Simulation summary

r2SCAN+U run on CrRh2VO6 (space group #7) finished: volume = 10.2 A^3/atom
DFT (PBE) run on Rb6Pb2EuTe6 (space group #148) finished: highest magnetic moment on any atom = 6.83 μ_B, μ_0M_s = 0.11 T, absolute DOS spin polarization at E_F = 80 %, energy by which FM order is favored over the best competing order = 0.0 meV per magnetic atom
r2SCAN+rVV10 run on RbScBr3 (space group #194) finished: density ρ = 4.03 g/cm³, energy relative to competing phases = 10 meV per atom, atomisation energy per atom = 3.78 eV per atom, D(E_F) = 0.39 per eV per atom
r2SCAN+U+rVV10 run on Mn2RuBr7 (space group #12) finished: highest magnetic moment on any atom = 4.52 μ_B, μ_0M_s = 0.00 T, energy by which FM order is favored over the best competing order = -5 meV per magnetic atom
r2SCAN+rVV10 run on Nd4C6H3 (space group I-43d) finished: density ρ = 6.61 g/cm³, energy relative to competing phases = 149 meV per atom, D(E_F) = 0.50 per eV per atom
hybrid DFT (HSE06) run on BiRhSe2S (space group #62) finished: calculated direct band gap = 1.59 eV
LDA against the same mixture run on CeMgF6 (space group #225), compare: mixture finished: E(compound) − E(competing-phase mixture) in DFT-LDA = 62 meV per atom
r2SCAN+rVV10 run on Pb2(HF2)(PF6)F2 (space group #2) finished: density ρ = 5.91 g/cm³, energy relative to competing phases = -29 meV per atom, atomisation energy per atom = 4.13 eV per atom
DFT (r2SCAN) run on Na4WO5 (space group #79) finished: volume = 12.3 A^3/atom
DFT (PBE) run on Ti3Sb (space group #140) finished: bulk modulus K = 109 GPa
DFT (r2SCAN) run on LuIr3B2 (space group #191), no spin finished: density ρ = 16.25 g/cm³, atomisation energy per atom = 7.08 eV per atom, D(E_F) = 0.28 per eV per atom
r2SCAN+rVV10 run on Cs2KTlCl6 (space group #225) finished: magnetization M = 0.00 μ_B/atom
DFT (PBE) run on sodium ditungstate (space group #12) finished: E_form = -2.16 eV per atom; vs expt.: Na2W2O7 (Cmce): formation enthalpy = -574.8 kcal/mol (298 K)
DFT (r2SCAN) run on Ba2Cd(CN)6 (space group #5) finished: E_form = -0.14 eV per atom
DFT (r2SCAN) run on YGe2 (space group #191) finished: calculated band-gap energy = 0.00 eV; vs expt.: YGe2 (Cc (tetragonal), I41/amd): band gap = 0 eV (a metal, no gap)
DFT (r2SCAN) run on nickel hydride (space group #194) finished: volume = 6.2 A^3/atom
DFT (r2SCAN) run on NiRhO3 (space group #148) finished: calculated band-gap energy = 0.00 eV
DFT (PBE) run on Mn2PtBe3 (space group P63/mmc) finished: E_form = -0.33 eV per atom
DFT (PBE) run on Ta3B2 (space group #127) finished: calculated band-gap energy = 0.00 eV
HSE06+D3 run on Sc2O2ClF (space group #59) finished: volume = 14.6 A^3/atom
DFT (PBE) run on yttrium disulfide (space group #14) finished: volume = 20.2 A^3/atom
r2SCANh run on CaSn(BO3)2 (space group #148) finished: volume = 10.9 A^3/atom; vs expt.: volume = 10.96 Å³/atom (diffraction)
r2SCAN+U+rVV10 run on KMoOCl4 (space group #75) finished: highest magnetic moment on any atom = 0.41 μ_B, μ_0M_s = 0.00 T, energy by which FM order is favored over the best competing order = -1 meV per magnetic atom
DFT (r2SCAN) run on hulsite (Fe3O2(BO3)) finished: highest magnetic moment on any atom = 3.69 μ_B, μ_0M_s = 0.57 T, absolute DOS spin polarization at E_F = 1 %, energy by which FM order is favored over the best competing order = -64 meV per magnetic atom; vs expt.: Fe3O2(BO3) (low-temperature charge-ordered ludwigite, doubled c, Pnma): ordered moment = 2.74 μB (for Fe, 10 K, neutron powder diffraction)
DFT (r2SCAN) run on O3-NaRhO2 (space group #166) finished: magnetization M = 0.00 μ_B/atom
r2SCAN+U run on Li3FeO4 (space group C2/m) finished: highest magnetic moment on any atom = 2.61 μ_B, μ_0M_s = 0.00 T, energy by which FM order is favored over the best competing order = -2 meV per magnetic atom
r2SCANh run on ordered Mg0.5Zn0.5BeSe2 (space group #82) finished: calculated band-gap energy = 3.75 eV
r2SCAN+rVV10 run on AgPbI3 (space group #148) finished: magnetization M = 0.00 μ_B/atom
DFT (r2SCAN) run on Nd2Mn2CuGe4 (space group #21) finished: density ρ = 6.87 g/cm³, D(E_F) = 0.378 per eV per atom
DFT (r2SCAN) run on Zr5Pb2C3 (space group #166) finished: E_form = -0.86 eV per atom
r2SCAN+rVV10 run on ordered BaMnSb0.5As1.5 (space group #44) finished: magnetization M = 0.00 μ_B/atom
hybrid DFT (HSE06) run on cesium tin iodide (space group #62) finished: calculated direct band gap = 1.13 eV